DFT results

Te_As (site 1 of 2) in In6GaP5As2 [Cm, No. 8] (1 out of 6) was studied in SOGGA11 (remark: doubtful: it includes the strain energy of another functional's geometry), where its energy of substitution equals 0.4 eV.
a (11-20)-oriented La2PtPd surface [R-3m, No. 166] (6.3-Å-thick slab) was studied in PET-MAD-S 1.6 (machine-learned potential), where its specific surface energy equals 1.1 J/m^2.
Na_Ag in silver aluminium sulfide [P3m1, No. 156] (x_Na = 25%) was studied in MN15, where its calculated widest band gap in the vicinity of the Fermi level equals 4.746 eV and its calculated energy gap between occupied and unoccupied states equals 4.746 eV. Experiment gives undoped AgAlS2 (chalcopyrite, I-42d) a band gap of 3.13 eV.
L12 AuCu3 [Pm-3m, No. 221] was studied in vdW-DF3-opt1, where its DOS near E_F (about ±0.4 eV) equals 0.292 states/eV per atom.
C substituting for Se in PdSe2 [Pa-3] (1 in 16) was studied in BEEF-vdW, where its energy of substitution equals 3.4 eV.
Bi_Mg in ordered Mg0.25Cd0.25Zn0.5O [P-42m, No. 111] (1 out of 4) was studied in r2SCAN+D3(BJ)-ATM+SOC, where its energy of substitution equals 5.4 eV.
Within LDA, Y3Al2S6 [C2/m] is found to have a calculated energy band gap of 0.0 eV.
Within HLE16, Te_Ga in wurtzite gallium(III) phosphide [P6_3mc, No. 186] (1 out of 18) is found to have a maximum atom-resolved spin moment of 0.283 Bohr magnetons.
Within r2SCAN, a (0 0 1)-oriented silver sulphide surface [P2_12_12_1, No. 19] (10.6-Å-thick slab) is found to have a specific surface energy of 0.4 J/m^2.
Within HSE06, a (1 0 0)-oriented CaMnRhP2 surface [I-4m2, No. 119] (5.9-Å-thick slab) is found to have a DOS near E_F (about ±0.2 eV) of 0.239 states/eV per atom, a spin polarisation near the Fermi level of 45.80 % and a maximum atom-resolved spin moment of 3.779 Bohr magnetons.
Within HSE06, neutral F_i in yttrium scandate [R-3, No. 148] (40-atom simulation cell, with respect to the elemental phases) (remark: doubtful: it includes the strain energy of another functional's geometry) is found to have a formation enthalpy of -0.5 eV.
Within r2SCAN+D3(BJ)+SOC, Hf_Ag in phi-AgIn2 [I4/mcm, No. 140] (1 out of 8) is found to have a DOS near E_F (about ±0.4 eV) of 0.407 states/eV per atom.
Within PET-MAD-S 1.6 (machine-learned potential), TiRh6Al5 [Cmmm, No. 65] is found to have a bulk modulus B_0 of 181 GPa.
a (1 0 0)-oriented Zr3NbBi surface [C2/m, No. 12] (10.9-Å-thick slab) was studied in r2SCAN, where its specific surface energy equals 1.7 J/m^2.
Within PBEsol, Pt2Ni2CuRu3 [I4mm] is found to have a polycrystalline longitudinal elastic wave velocity v_l of 5.535 km/s, a transverse elastic wave velocity in the polycrystal of 2.927 km/s and a θ_D from elastic constants of 415.7 K.
A (100) film of BaAg2GaGe (about 9 Å thick (on the ordered crystal's own axes), with Cu for the outermost Ag) was studied in AM05, where its DOS near E_F (about ±0.2 eV) equals 0.445 states/eV per atom.
Within TASK, Cr_Bi in bismuth oxyselenide [I4/mmm, No. 139] (1 out of 10) is found to have a M_tot per cell of 3.003 Bohr magnetons and a maximum atom-resolved spin moment of 3.348 Bohr magnetons.
Within rev-vdW-DF2, monoclinic GaTe [C2/m] is found to have a volume of 30 A^3/atom. Measurements on it find a volume of 29.94 Å³/atom (diffraction).
Within MACE-MPA-0 (machine-learned potential), neutral Nb_Zr in Zr2Nb2C3 [R-3m, No. 166] (28-atom simulation cell, with respect to the elemental phases) is found to have a formation enthalpy of 0.4 eV.
Neutral H_i in Pd7Cu3 [C2/m, No. 12] (30 atoms per supercell) was studied in r2SCAN, where its DOS near E_F (about ±0.4 eV) equals 0.920 states/eV per atom.
Within r2SCAN, Y3Ag2Al7 [R-3m, No. 166] is found to have a DOS near E_F (about ±0.4 eV) of 0.342 states/eV per atom.
Within r2SCAN, a (1 1 1)-oriented cobalt surface [Fm-3m, No. 225] (6.0-Å-thick slab) is found to have a specific surface energy of 2.4 J/m^2. Experiment gives Co (Fm-3m) a mean surface energy of 2.282 J/m² (high temperature, near melting point).
Within PET-OMAD-S (machine-learned potential), YPt2GaSi [P4/nmm, No. 129] (remark: without LO-TO splitting) is found to have a highest phonon wavenumber at q = 0 (without LO–TO splitting) of 414 cm^-1.
Within PBEsol, ordered Sc0.25In0.5Al0.25N [I-4, No. 82] is found to have a volume of 14 A^3/atom.